Computed values

| compound | symmetry | method | remark | calculated E_g [eV] | lab value |
|---|---|---|---|---|---|
| orthorhombic ScTe5 | Cmcm, #63 | HSE | - | 0.00 | - |
| CaSmAlO4 | I4mm | r2SCAN+rVV10 | 4f levels left out | 3.76 | - |
| tetragonal zinc antimonate | P42/mnm, #136 | HSE | - | 2.85 | band gap = 3.31 eV (single crystal, 295 K, UV-vis absorption edge) |
| triclinic MnGa7Si8O28 | P1, #1 | HSE | - | 3.50 | - |
| In7GaAs8S32 | I-4 | HSEsol | - | 2.94 | - |
| triclinic Ba2Sb2O7 | P-1, #2 | DD-r2SCANH with spin-orbit coupling | - | 4.79 | - |
| hexagonal TiIrZn | P63/mmc, #194 | r²SCAN | - | 0.00 | - |
| otavite (cadmium(II) carbonate) | R-3c, #167 | r²SCAN | - | 3.47 | - |
| orthorhombic Ca23ZnTi4O32 | Cmmm, #65 | PBE0 | - | 5.88 | - |
| orthorhombic CdAlAsSe | Pca21, #29 | HSE06+D3 | - | 2.26 | - |
| sillenite bismuth silicon oxide | - | DD-RSH-CAM with spin-orbit coupling | - | 3.92 | band gap = 3.25 eV (single crystal, spectroscopic ellipsometry) |
| Na4Sn3S8 | C2/c | HSE | - | 2.69 | - |
| CaAl2Sb2O7 | R-3c | HSE | - | 4.39 | - |
| triclinic Cu8RhB8C31N32 | P1, #1 | HSE | - | 2.28 | - |
| rhombohedral Rb2TiTe3O12 | R-3m, #166 | DD-RSH-CAM with spin-orbit coupling | - | 5.08 | - |
| NiRu | P4/mmm | r²SCAN | - | 0.00 | - |